formula	symmetry	system	functional	remark	magnetic moment [μB/atom]	measured
CoPt3	Pm-3m	+1% biaxial strain in the (110) plane	PBEsol+SOC	-	0.68	unstrained Co0.25Pt0.75 (Pm-3m): saturation moment per atom = 0.61 μB
TiCuAl	Imma, No. 74	-	OFR2	-	0.41	-
UIrSb	F-43m, No. 216	-	DFT-PBEsol	-	0.67	-
ErIrSi3	I4mm, No. 107	[001] axis strained by +1.6%, remaining dimensions unchanged	MGGAC	-	0.53	-
Ti2NbTe4	C2/m, No. 12	(001) in-plane biaxial strain of +2.25%, no out-of-plane cell relaxation	DFT-PBEsol	-	0.12	-
KMn2Cl7	Cmmm, No. 65	-	DFT-r2SCAN	not the ground state	0.80	-
MnFe4Pt3Ni4	Pmmm	-	PBEsol+SOC	-	1.52	-
Sc2CrNi9	P4/mmm, No. 123	uniaxially strained by +1% along [001]	PBEsol+SOC	-	0.07	-
CuRh2O4	Fd-3m	-	DFT-HSE06	-	0.14	-
Mn2Ga3	P-3m1, No. 164	(0001) in-plane biaxial strain of -3.6%, no out-of-plane cell relaxation	DFT-PBEsol	-	0.60	-
UFeGa5	P4/mmm, No. 123	uniaxially strained by +3% along [110]	DFT-r2SCAN	doubtful: the run may have ended in a false, metastable or unconverged electronic or spin state	0.16	-
Ti2Ta2CoAl7	Imm2, No. 44	under biaxial strain of -1.5% in the (001) plane	DFT-PBEsol	-	0.04	-
silver chromium thiophosphate	P2/c, No. 13	-	HSE03	not the ground state	0.30	-
NaAc2FeS6	Fm-3m, No. 225	-	r²SCAN+rVV10	-	0.30	-
HfVO4	P-421m, No. 113	cell parameters taken from HfNbO4	DFT-PBEsol	-	0.17	-
LuMn2Sn2	I4/mmm	-	PBEsol+U	not the ground state	0.00	-